Simulation summary

Task: estimate the EAM (force field) result for tetragonal Ti<sub>5</sub>Co<sub>4</sub>Pt (P4/mmm) (remark: doubtful: it relaxed to a cell whose proportions differ from the given one's by over 8%).
Answer: elastic stiffness coefficient c<sub>44</sub> 88.84 GPa and Poisson's ratio (Voigt–Reuss–Hill average) 0.371

Q: What does MACE-MPA-0 (machine-learned potential) give for tetragonal CuGaSiTe<sub>4</sub> (I-4) (at the lattice parameters of CuInSiTe<sub>4</sub>)?
A: The elastic stiffness coefficient c<sub>44</sub> is 20.64 GPa, the Poisson's ratio (Voigt–Reuss–Hill average) is 0.200, the longitudinal acoustic velocity (polycrystalline average) is 2.908 km s⁻¹, the transverse acoustic velocity v<sub>T</sub> in polycrystalline form is 1.780 km s⁻¹ and the Debye temperature from elastic wave velocities is 183.8 K.

Task: estimate the GGA-PBEsol result for CoPtF6 (P-31c).
Answer: elastic stiffness coefficient c<sub>44</sub> 51.56 GPa, maximum atom-resolved spin moment 2.581 μB, Poisson's ratio (Voigt–Reuss–Hill average) 0.297, longitudinal acoustic velocity (polycrystalline average) 4.161 km s⁻¹, transverse acoustic velocity v<sub>T</sub> in polycrystalline form 2.236 km s⁻¹ and Debye temperature from elastic wave velocities 327.1 K

Task: estimate the MACE-MPA-0 (machine-learned potential) result for tetragonal SrLi<sub>4</sub>Ge<sub>3</sub> (P4/mmm).
Answer: elastic stiffness coefficient c<sub>44</sub> 17.49 GPa, Poisson's ratio (Voigt–Reuss–Hill average) 0.236, longitudinal acoustic velocity (polycrystalline average) 3.723 km s⁻¹, transverse acoustic velocity v<sub>T</sub> in polycrystalline form 2.188 km s⁻¹ and Debye temperature from elastic wave velocities 260.3 K

Task: estimate the MACE-MPA-0 (machine-learned potential) result for rhombohedral Nb<sub>2</sub>AgCo<sub>3</sub> (R-3m).
Answer: elastic stiffness coefficient c<sub>44</sub> 49.16 GPa, Poisson's ratio (Voigt–Reuss–Hill average) 0.365, longitudinal acoustic velocity (polycrystalline average) 5.242 km s⁻¹, transverse acoustic velocity v<sub>T</sub> in polycrystalline form 2.417 km s⁻¹ and Debye temperature from elastic wave velocities 335.8 K

Task: estimate the HSE result for tetragonal Sn<sub>2</sub>TiO<sub>4</sub> (P4<sub>2</sub>/mbc) (remark: doubtful: the cell is unstable against strain in DFT).
Answer: elastic stiffness coefficient c<sub>44</sub> 21.84 GPa and Poisson's ratio (Voigt–Reuss–Hill average) 0.377

Q: What does PET-OMAD-S (machine-learned potential) give for tetragonal Ag<sub>4</sub>Ge (P4/nbm)?
A: The elastic stiffness coefficient c<sub>44</sub> is 26.38 GPa, the Poisson's ratio (Voigt–Reuss–Hill average) is 0.425, the longitudinal acoustic velocity (polycrystalline average) is 3.511 km s⁻¹, the transverse acoustic velocity v<sub>T</sub> in polycrystalline form is 1.265 km s⁻¹ and the Debye temperature from elastic wave velocities is 164.4 K.

Task: estimate the MACE-MPA-0 (machine-learned potential) result for hexagonal VPd<sub>3</sub> (P6<sub>3</sub>/mmc).
Answer: elastic stiffness coefficient c<sub>44</sub> 32.20 GPa, Poisson's ratio (Voigt–Reuss–Hill average) 0.346, longitudinal acoustic velocity (polycrystalline average) 4.722 km s⁻¹, transverse acoustic velocity v<sub>T</sub> in polycrystalline form 2.293 km s⁻¹ and Debye temperature from elastic wave velocities 312.1 K
Experiment gives VPd3 (I4/mmm) a longitudinal speed of sound of 5.14 km/s (by ultrasonic measurement, on a polycrystal) and a transverse speed of sound of 2.66 km/s (by ultrasonic measurement, on a polycrystal).

Q: What does PET-OMat-S (machine-learned potential) give for tetragonal Sc<sub>4</sub>PTe<sub>4</sub> (I4/m)?
A: The elastic stiffness coefficient c<sub>44</sub> is 23.05 GPa, the Poisson's ratio (Voigt–Reuss–Hill average) is 0.227, the longitudinal acoustic velocity (polycrystalline average) is 4.274 km s⁻¹, the transverse acoustic velocity v<sub>T</sub> in polycrystalline form is 2.539 km s⁻¹ and the Debye temperature from elastic wave velocities is 280.5 K.

Q: What does GGA-PBEsol give for tetragonal OsPt<sub>6</sub>Ni (P4/mmm)?
A: The elastic stiffness coefficient c<sub>44</sub> is 133.9 GPa, the Poisson's ratio (Voigt–Reuss–Hill average) is 0.337, the longitudinal acoustic velocity (polycrystalline average) is 4.618 km s⁻¹, the transverse acoustic velocity v<sub>T</sub> in polycrystalline form is 2.291 km s⁻¹ and the Debye temperature from elastic wave velocities is 315.0 K.

Q: What does PET-OMAD-S (machine-learned potential) give for hexagonal Ti<sub>4</sub>AuHgC<sub>2</sub> (P-6m2)?
A: The elastic stiffness coefficient c<sub>44</sub> is 50.84 GPa, the Poisson's ratio (Voigt–Reuss–Hill average) is 0.298, the longitudinal acoustic velocity (polycrystalline average) is 5.081 km s⁻¹, the transverse acoustic velocity v<sub>T</sub> in polycrystalline form is 2.723 km s⁻¹ and the Debye temperature from elastic wave velocities is 376.7 K.

Q: What does PET-MAD-S 1.6 (machine-learned potential) give for tetragonal SrCaSb (I4/mmm)?
A: The elastic stiffness coefficient c<sub>44</sub> is 24.82 GPa, the Poisson's ratio (Voigt–Reuss–Hill average) is 0.205, the longitudinal acoustic velocity (polycrystalline average) is 4.204 km s⁻¹, the transverse acoustic velocity v<sub>T</sub> in polycrystalline form is 2.561 km s⁻¹ and the Debye temperature from elastic wave velocities is 259.6 K.

Task: estimate the PET-OMat-S (machine-learned potential) result for Mg3La3Pt2Li (P-62m).
Answer: elastic stiffness coefficient c<sub>44</sub> 27.44 GPa, Poisson's ratio (Voigt–Reuss–Hill average) 0.330, longitudinal acoustic velocity (polycrystalline average) 3.454 km s⁻¹, transverse acoustic velocity v<sub>T</sub> in polycrystalline form 1.740 km s⁻¹ and Debye temperature from elastic wave velocities 199.7 K

Task: estimate the SevenNet-l3i5 (machine-learned potential) result for tetragonal ScAu<sub>2</sub>O<sub>4</sub> (I4<sub>1</sub>/a).
Answer: elastic stiffness coefficient c<sub>44</sub> 36.64 GPa, Poisson's ratio (Voigt–Reuss–Hill average) 0.361, longitudinal acoustic velocity (polycrystalline average) 4.706 km s⁻¹, transverse acoustic velocity v<sub>T</sub> in polycrystalline form 2.194 km s⁻¹ and Debye temperature from elastic wave velocities 318.9 K

Task: estimate the MACE-MPA-0 (machine-learned potential) result for trigonal Al<sub>8</sub>N<sub>3</sub>As<sub>4</sub>Sb (P3m1) (remark: doubtful: it relaxed to a cell whose proportions differ from the given one's by over 8%).
Answer: elastic stiffness coefficient c<sub>44</sub> 35.12 GPa, Poisson's ratio (Voigt–Reuss–Hill average) 0.349, longitudinal acoustic velocity (polycrystalline average) 5.660 km s⁻¹, transverse acoustic velocity v<sub>T</sub> in polycrystalline form 2.722 km s⁻¹ and Debye temperature from elastic wave velocities 345.6 K

Q: What does r²SCAN give for cubic FeN (F-43m) (at the lattice parameters of ZnN) (remark: doubtful)?
A: The elastic stiffness coefficient c<sub>44</sub> is 65.20 GPa.

Q: What does MACE-MPA-0 (machine-learned potential) give for tetragonal K<sub>2</sub>NiCl<sub>5</sub> (I4mm) (at the lattice parameters of Rb<sub>2</sub>NiCl<sub>5</sub>)?
A: The elastic stiffness coefficient c<sub>44</sub> is 6.28 GPa, the Poisson's ratio (Voigt–Reuss–Hill average) is 0.230, the longitudinal acoustic velocity (polycrystalline average) is 2.913 km s⁻¹, the transverse acoustic velocity v<sub>T</sub> in polycrystalline form is 1.725 km s⁻¹ and the Debye temperature from elastic wave velocities is 182.0 K.

Task: estimate the MACE-MPA-0 (machine-learned potential) result for Zn4S3Se (P-4m2).
Answer: elastic stiffness coefficient c<sub>44</sub> 43.13 GPa, Poisson's ratio (Voigt–Reuss–Hill average) 0.305, longitudinal acoustic velocity (polycrystalline average) 4.962 km s⁻¹, transverse acoustic velocity v<sub>T</sub> in polycrystalline form 2.627 km s⁻¹ and Debye temperature from elastic wave velocities 316.6 K

Task: estimate the PET-OMat-S (machine-learned potential) result for Ga5P4Sb (R3m).
Answer: elastic stiffness coefficient c<sub>44</sub> 36.69 GPa, Poisson's ratio (Voigt–Reuss–Hill average) 0.245, empirical-model Hv 6.014 GPa, longitudinal acoustic velocity (polycrystalline average) 5.189 km s⁻¹, transverse acoustic velocity v<sub>T</sub> in polycrystalline form 3.014 km s⁻¹ and Debye temperature from elastic wave velocities 352.7 K

Q: What does EAM (force field) give for hexagonal CoNi<sub>7</sub> (P-6m2)?
A: The elastic stiffness coefficient c<sub>44</sub> is 56.20 GPa, the Poisson's ratio (Voigt–Reuss–Hill average) is 0.304, the longitudinal acoustic velocity (polycrystalline average) is 5.400 km s⁻¹, the transverse acoustic velocity v<sub>T</sub> in polycrystalline form is 2.866 km s⁻¹ and the Debye temperature from elastic wave velocities is 428.8 K.

Q: What does SevenNet-0 (machine-learned potential) give for rhombohedral SrBi<sub>2</sub>PbO<sub>6</sub> (R3)?
A: The elastic stiffness coefficient c<sub>44</sub> is 22.68 GPa, the Poisson's ratio (Voigt–Reuss–Hill average) is 0.391, the longitudinal acoustic velocity (polycrystalline average) is 3.299 km s⁻¹, the transverse acoustic velocity v<sub>T</sub> in polycrystalline form is 1.397 km s⁻¹ and the Debye temperature from elastic wave velocities is 183.0 K.

Task: estimate the PET-OMat-S (machine-learned potential) result for rhombohedral Lu<sub>3</sub>MnFeSb<sub>3</sub>O<sub>14</sub> (R-3m) (remark: not the ground state).
Answer: elastic stiffness coefficient c<sub>44</sub> 99.12 GPa, Poisson's ratio (Voigt–Reuss–Hill average) 0.266, longitudinal acoustic velocity (polycrystalline average) 6.117 km s⁻¹, transverse acoustic velocity v<sub>T</sub> in polycrystalline form 3.455 km s⁻¹ and Debye temperature from elastic wave velocities 495.0 K

Q: What does PET-MAD-S 1.6 (machine-learned potential) give for tetragonal CaIr<sub>2</sub>Ga<sub>2</sub> (P4/mbm)?
A: The elastic stiffness coefficient c<sub>44</sub> is 61.39 GPa, the Poisson's ratio (Voigt–Reuss–Hill average) is 0.311, the longitudinal acoustic velocity (polycrystalline average) is 4.550 km s⁻¹, the transverse acoustic velocity v<sub>T</sub> in polycrystalline form is 2.381 km s⁻¹ and the Debye temperature from elastic wave velocities is 313.9 K.

Task: estimate the MACE-MPA-0 (machine-learned potential) result for trigonal Ru<sub>3</sub>CuAl<sub>2</sub> (P3m1).
Answer: elastic stiffness coefficient c<sub>44</sub> 69.62 GPa, Poisson's ratio (Voigt–Reuss–Hill average) 0.303, longitudinal acoustic velocity (polycrystalline average) 5.902 km s⁻¹, transverse acoustic velocity v<sub>T</sub> in polycrystalline form 3.137 km s⁻¹ and Debye temperature from elastic wave velocities 435.6 K

Q: What does PET-MAD-S 1.6 (machine-learned potential) give for TiRu8 (I4/mmm)?
A: The elastic stiffness coefficient c<sub>44</sub> is 155.1 GPa, the Poisson's ratio (Voigt–Reuss–Hill average) is 0.312, the longitudinal acoustic velocity (polycrystalline average) is 5.791 km s⁻¹, the transverse acoustic velocity v<sub>T</sub> in polycrystalline form is 3.027 km s⁻¹ and the Debye temperature from elastic wave velocities is 420.0 K.

Q: What does MACE-MPA-0 (machine-learned potential) give for rhombohedral Ru<sub>2</sub>Co<sub>4</sub>Ag (R3m)?
A: The elastic stiffness coefficient c<sub>44</sub> is 64.98 GPa, the Poisson's ratio (Voigt–Reuss–Hill average) is 0.301, the longitudinal acoustic velocity (polycrystalline average) is 5.566 km s⁻¹, the transverse acoustic velocity v<sub>T</sub> in polycrystalline form is 2.971 km s⁻¹ and the Debye temperature from elastic wave velocities is 421.0 K.

Q: What does PET-OMat-S+D3(BJ) (machine-learned potential) give for tetragonal Ti<sub>2</sub>Fe<sub>2</sub>Rh<sub>2</sub>GaAl (P-4m2)?
A: The elastic stiffness coefficient c<sub>44</sub> is 118.1 GPa, the Poisson's ratio (Voigt–Reuss–Hill average) is 0.261, the longitudinal acoustic velocity (polycrystalline average) is 6.634 km s⁻¹, the transverse acoustic velocity v<sub>T</sub> in polycrystalline form is 3.773 km s⁻¹ and the Debye temperature from elastic wave velocities is 533.3 K.

Task: estimate the PET-OMat-S (machine-learned potential) result for rhombohedral Hf<sub>2</sub>Al<sub>2</sub>NbN<sub>5</sub> (R-3m).
Answer: elastic stiffness coefficient c<sub>44</sub> 146.7 GPa, Poisson's ratio (Voigt–Reuss–Hill average) 0.283, longitudinal acoustic velocity (polycrystalline average) 6.646 km s⁻¹, transverse acoustic velocity v<sub>T</sub> in polycrystalline form 3.657 km s⁻¹ and Debye temperature from elastic wave velocities 556.1 K

Q: What does PET-OMAD-S (machine-learned potential) give for tetragonal Na<sub>2</sub>SrCdSb<sub>2</sub> (P-4m2)?
A: The elastic stiffness coefficient c<sub>44</sub> is 6.15 GPa, the Poisson's ratio (Voigt–Reuss–Hill average) is 0.303, the longitudinal acoustic velocity (polycrystalline average) is 2.897 km s⁻¹, the transverse acoustic velocity v<sub>T</sub> in polycrystalline form is 1.541 km s⁻¹ and the Debye temperature from elastic wave velocities is 162.5 K.

Q: What does EAM (force field) give for tetragonal Co<sub>2</sub>AgNi (P4/mmm)?
A: The elastic stiffness coefficient c<sub>44</sub> is 71.81 GPa, the Poisson's ratio (Voigt–Reuss–Hill average) is 0.354, the longitudinal acoustic velocity (polycrystalline average) is 4.776 km s⁻¹, the transverse acoustic velocity v<sub>T</sub> in polycrystalline form is 2.270 km s⁻¹ and the Debye temperature from elastic wave velocities is 324.3 K.

Task: estimate the MACE-MPA-0 (machine-learned potential) result for hexagonal ordered Mg<sub>0.875</sub>Cd<sub>0.125</sub> (P-6m2).
Answer: elastic stiffness coefficient c<sub>44</sub> 17.86 GPa, Poisson's ratio (Voigt–Reuss–Hill average) 0.293, longitudinal acoustic velocity (polycrystalline average) 4.894 km s⁻¹, transverse acoustic velocity v<sub>T</sub> in polycrystalline form 2.647 km s⁻¹ and Debye temperature from elastic wave velocities 311.9 K

Q: What does GGA-PBEsol give for trigonal Hg<sub>4</sub>Zn<sub>2</sub>S<sub>3</sub>Te<sub>3</sub> (P3m1)?
A: The elastic stiffness coefficient c<sub>44</sub> is 13.97 GPa, the Poisson's ratio (Voigt–Reuss–Hill average) is 0.353, the longitudinal acoustic velocity (polycrystalline average) is 3.259 km s⁻¹, the transverse acoustic velocity v<sub>T</sub> in polycrystalline form is 1.554 km s⁻¹ and the Debye temperature from elastic wave velocities is 172.0 K.